Benchmark for KGeTaO5 (Pna21)

Volume. Calculations give 15.24 Å³/atom with HSEsol and 15.48 Å³/atom with DFT (r2SCAN). Measurements give 15.31 Å³/atom (diffraction).